Sc₂Th₂Sn₂O₃ (No. 139) by r²SCAN → theoretical band gap 0.00 eV
Ti₃Ni (No. 223) by r²SCAN → theoretical band gap 0.00 eV
BeSiO3 (Aem2) by HSE06 → theoretical band gap 7.54 eV
beta-BaZrF₆ by HSE06 → theoretical band gap 8.71 eV
Ba₅H₈Cl₂ (No. 160) by an optimally tuned hybrid with spin-orbit coupling → theoretical band gap 2.44 eV
Ba₂LaSc₃O₈ (No. 123) by PBE → theoretical band gap 2.31 eV
LiLu2CuTe4 (P3m1) by r²SCAN → theoretical band gap 1.16 eV
SbSeBr (No. 62) by HSEsol → theoretical band gap 1.91 eV; vs measured: band gap 1.92 eV (single crystal, photoconductivity spectrum)
SrCu₂As₂ (No. 139) by HSEsol → theoretical band gap 0.00 eV; vs measured: band gap 0 eV (a metal, no gap)
Tl₂HgTe₄ (No. 122) by HSE06 → theoretical band gap 1.05 eV
Bi2O3 (Cm) by HSE06 → theoretical band gap 2.84 eV; vs measured: Bi2O3 (cubic): band gap 2.9 eV (300 K, approximate)
elpasolite Cs₂NaInBr₆ by an optimally tuned hybrid with spin-orbit coupling → theoretical band gap 4.62 eV
HgAuF₄ (No. 2) by HSE06 → theoretical band gap 2.81 eV
CaAl₂Se₄ (No. 166) by DD-r²SCANH with spin-orbit coupling → theoretical band gap 2.26 eV
Mg₂V₂O₅(OH)₃ (No. 1) by r²SCAN+D3 → theoretical band gap 0.81 eV
ScCrHfO₅ (No. 9) by PBE → theoretical band gap 1.67 eV